Calculated properties

Zn$_2$MgO$_3$ in Cm, #8
functional: DFT-PBEsol
volume per atom: 11.8 Å³ per atom

2H-AgInO2 in P63/mmc, -1% biaxial strain in the (0001) plane
functional: PET-OMAD-S+D3(BJ) (machine-learned potential)
E$_{strained}$ − E$_{unstrained}$: 1.788 meV atom⁻¹
half-trace of the in-plane stress tensor (compression negative): -2.034 GPa

GeSnO3 in Pm-3m
functional: HSE06@PBE
calculated E$_g$ (direct): 3.694 eV

Sn$_2$SrCaO$_6$ in P4/mmm, #123
functional: DFT (LDA)
volume per atom: 13.0 Å³ per atom

Zn$_2$SeTe in P3m1, #156, (0001)-plane biaxial strain: +3%
functional: PBEsol+D3
calculated E$_g$ (direct): 0.571 eV
expt.: unstrained ZnSe0.5Te0.5 (alloy, F-43m): band gap = 2.3 eV

TlAgTe in Pnma, #62
functional: optB88-vdW
calculated E$_g$: 0.68 eV

zinc-blende GaP
functional: GW (G0W0@PBE)
calculated E$_g$ (direct): 2.331 eV
expt.: smallest direct gap = 2.88 eV

ZnHgS$_2$ in Cm, #8
functional: GLLB-SC
calculated E$_g$: 1.36 eV

HgCs$_2$GeCl$_6$ in Amm2, #38
functional: DFT-PBEsol
near-Fermi-level density of states (DOS, window half-width ≈ 0.2 eV): 0.050 states/eV per atom

ZnHgSTe in P3m1, #156
functional: Stillinger-Weber (force field)
compression modulus: 65 GPa

CuCoGe$_2$ in Pmn2$_1$, #31
functional: WC
near-Fermi-level density of states (DOS, window half-width ≈ 0.2 eV): 0.462 states/eV per atom

PbMnCa in P4/nmm, #129, lattice fixed to that of CaMnSn
functional: DFT-PBEsol
nearest-neighbor distance averaged over all atoms: 2.918 Å
mean bond length between the Pb site and its 4 nearest neighbours: 2.766 Å

TaLaN$_2$O in Fmmm, #69
functional: DFT-PBE
calculated E$_g$: 0.80 eV
expt.: TaLaN2O (alloy, C2/m): band gap = 1.9 eV (optical measurement)

SnTiSr$_2$O$_6$ in P4/mmm, #123, at a pressure of 4 GPa
functional: mBJ
calculated E$_g$: 3.89 eV

HfNbCN in P4/mmm
functional: DFT-PBE
volume per atom: 11.5 Å³ per atom

SnSrO$_2$ in P4mm, #99
functional: DFT (LDA)
remark: doubtful: it relaxed to a cell whose proportions differ from the given one's by over 8%; without LO-TO splitting
ω$_{max}$(Γ): 376 1/cm

WTiO$_5$ in Pmc2$_1$, #26, (001) biaxial strain, ε$_∥$ = +2%, ε$_⊥$ = 0
functional: DFT-PBE
effective mass of electrons: 1.34 mₑ

Cd2SSe in R3m
functional: DFT (r2SCAN)
volume per atom: 27.0 Å³ per atom

Zn$_3$MgSe$_4$ in Cm, #8
functional: DFT-PBEsol
mean bond length between the Se site and its 4 nearest neighbours: 2.475 Å

Nb$_2$AsP in Imm2, #44, (001) biaxial strain, ε$_∥$ = -2.25%, ε$_⊥$ = 0
functional: DFT (LDA)
near-Fermi-level density of states (DOS, window half-width ≈ 0.2 eV): 0.175 states/eV per atom
E$_{strained}$ − E$_{unstrained}$: 27.62 meV atom⁻¹
half-trace of the in-plane stress tensor (compression negative): -12.54 GPa

ScAuBr$_4$ in C2/m, #12
functional: DFT-PBE
remark: doubtful: it includes the strain energy of another functional's geometry
heat of formation: -1.18 eV/atom

Ni$_3$PtFe$_8$ in P$\bar{3}$m1, #164, +1.5% axial strain in the [0001] direction
functional: SCAN
near-Fermi-level density of states (DOS, window half-width ≈ 0.4 eV): 0.835 states/eV per atom
spin polarization P close to the Fermi level: -67.80 %
highest spin magnetic moment among all atomic sites: 2.870 μ_B

berthierite (FeSb$_2$S$_4$) in Pnma, #62
functional: DFT (r2SCAN)
remark: doubtful
volume per atom: 20.4 Å³ per atom
expt.: volume = 21.77 Å³/atom (diffraction)

Zn$_2$CdSSe$_2$ in P3m1, #156, at a pressure of 0.5 GPa
functional: DFT (r2SCAN)
calculated E$_g$ (direct): 1.782 eV